1. NaHoTi2O6 (space group Pbcm, No. 57): HSE06 (remark: 4f levels left out) calculated min. direct gap 4.56 eV
2. Na2ZnGeO4 (space group Pc): r2SCAN+rVV10 volume 13.1 Å³ per atom; vs lab value: volume = 13.26 Å³/atom (diffraction)